DFT results

Q: What does PET-OMat-S (machine-learned potential) give for tetracobalt nitride (space group P$\bar{4}$3m, #215)?
A: The average volume per atom is 10.5 Å3/atom.

Q: What does PBEsol give for Al3PAsSb (space group P3m1)?
A: The average volume per atom is 24.1 Å3/atom.

Q: What does r2SCAN give for Pt$_4$GeSi$_3$ (space group Pm, #6)?
A: The average volume per atom is 15.4 Å3/atom.

Task: estimate the PET-OMat-S (machine-learned potential) result for Ta$_3$W$_2$C$_5$ (space group C2/m, #12).
Answer: average volume per atom 11.0 Å3/atom

When Cs2TiCl6 (Fm-3m) at ambient pressure is measured, the volume is 29.64 Å³/atom (diffraction).
Task: estimate the PBEsol result for vacancy-ordered double perovskite cesium hexachlorotitanate (at 4.5 GPa).
Answer: average volume per atom 24.1 Å3/atom

As measured, unstrained Ni2In3 (P-3m1) has a volume of 17.65 Å³/atom (diffraction).
Task: estimate the LDA result for Ni$_2$In$_3$ (space group P$\bar{3}$m1, #164) (-1% biaxial strain in the (0001) plane).
Answer: average volume per atom 16.7 Å3/atom

Task: estimate the MACE-MPA-0 (machine-learned potential) result for LuHf2TaO8 (space group I-4).
Answer: average volume per atom 11.5 Å3/atom

Task: estimate the MACE-MPA-0 (machine-learned potential) result for TiNbN2 (space group P-6m2).
Answer: average volume per atom 10.2 Å3/atom

Q: What does PBEsol give for Pt$_4$TiSi$_3$ (space group Pm, #6)?
A: The average volume per atom is 15.4 Å3/atom.

Task: estimate the PBEsol result for Sn$_3$GeSi$_2$N$_8$ (space group Pm, #6) (-2.4% biaxial strain in the (001) plane).
Answer: average volume per atom 13.0 Å3/atom

Q: What does PET-OMat-S (machine-learned potential) give for sodium chromite (space group C2/m, #12) (-1.5% biaxial strain in the (001) plane) (remark: doubtful)?
A: The average volume per atom is 10.5 Å3/atom.

Task: estimate the PBE result for BaTiTe2H2 (space group Pmm2) (+1.5% biaxial strain in the (100) plane).
Answer: average volume per atom 20.9 Å3/atom

Task: estimate the PET-OMat-S (machine-learned potential) result for Ga$_3$Al$_2$As$_3$Sb$_2$ (space group I$\bar{4}$m2, #119) (-0.75% uniaxial strain along [110]).
Answer: average volume per atom 26.2 Å3/atom

In experiments on AgZn (Pm-3m), the volume is 15.72 Å³/atom (diffraction).
Task: estimate the r2SCAN result for CsCl-type AgZn.
Answer: average volume per atom 15.5 Å3/atom

As measured, Ir (Fm-3m) has a volume of 14.15 Å³/atom (diffraction).
Task: estimate the SCAN result for iridium.
Answer: average volume per atom 13.8 Å3/atom

Task: estimate the PBE result for Ge$_5$C$_7$ (space group P3m1, #156).
Answer: average volume per atom 11.8 Å3/atom